DFT results

Q: What does LDA give for orthorhombic Ru$_2$AsSe (Pmm2)?
A: The lowest q = 0 optical phonon frequency ν$_{opt}$ (minus sign if imaginary) is 53.95 cm-1.

Q: What does MACE-MPA-0 (machine-learned potential) give for tetragonal CdZnSe$_2$ (P$\bar{4}$m2)?
A: The volume per atom is 26.8 Å³ per atom.

Task: estimate the r2SCAN0 result for orthorhombic titanium dioxide (Pnma) (+2% biaxial strain parallel to (010)).
Answer: theoretical smallest direct gap 5.709 eV
Measurements on unstrained TiO2 (anatase, I41/amd) find a smallest direct gap of 3.5 eV.

Q: What does PBE give for monoclinic Be$_5$Fe$_2$Al$_4$ (C2/m) (-3.6% equibiaxial strain in (001), other strain components zero) (remark: doubtful)?
A: The strain energy is 34.40 meV per atom.

Q: What does PBE+D3(BJ) give for rhombohedral cadmium metastannate (R32) (+3% equibiaxial strain in (0001), other strain components zero)?
A: The strain energy is 25.69 meV per atom and the average in-plane normal stress (+ tensile, − compressive) is 9.524 GPa.

Task: estimate the GFN1-xTB (tight binding) result for tetragonal GaAl$_4$As$_5$ (I$\bar{4}$).
Answer: volume per atom 22.1 Å³ per atom

Q: What does MACE-MPA-0 (machine-learned potential) give for tetragonal Pt$_2$CuIn (P4/mmm)?
A: The volume per atom is 15.9 Å³ per atom.

Q: What does revPBE give for hexagonal Hf$_3$P$_2$S$_3$ (P$\bar{6}$2m)?
A: The electronic DOS in a window of about ±0.2 eV centered on the Fermi energy is 0.140 states/eV per atom.

Q: What does PBE give for a 2D sheet of SbNbC$_2$ (remark: doubtful)?
A: The VBM depth below vacuum is 5.90 eV.

Task: estimate the r2SCAN result for rhombohedral AlBN$_2$ (R3m) (-2% biaxial strain parallel to (0001)).
Answer: volume per atom 7.9 Å³ per atom

Task: estimate the r2SCAN result for tetragonal YGaN$_2$ (P4/mmm) (remark: without LO-TO splitting).
Answer: highest Γ-point phonon frequency 568 cm-1

Q: What does PBEsol give for hexagonal Ag$_4$CuAl$_5$ (P$\bar{6}$m2) (-0.75% axial strain in the [0001] direction) (remark: doubtful)?
A: The strain energy is 0.579 meV per atom.

Task: estimate the r2SCAN result for Tl2Mn2O7 (Fd-3m).
Answer: highest spin magnetic moment among all atomic sites 2.970 μB
Measurements on it find an ordered moment of 2.5 μB (polycrystal, for Mn, 50 K, neutron powder diffraction).

Q: What does CHGNet 0.3.0 (machine-learned potential) give for AlBNAs (R3m) (-2.25% biaxial strain in the (0001) plane)?
A: The strain energy is 5.978 meV per atom and the average in-plane normal stress (+ tensile, − compressive) is -3.301 GPa.

Q: What does AM05 give for trigonal Hf$_4$Nb (P$\bar{3}$m1)?
A: The theoretical energy band gap is 0.00 eV.

Q: What does PBE give for orthorhombic ZrTi$_2$VSi$_4$ (Pmm2)?
A: The enthalpy of formation is -0.46 eV/atom.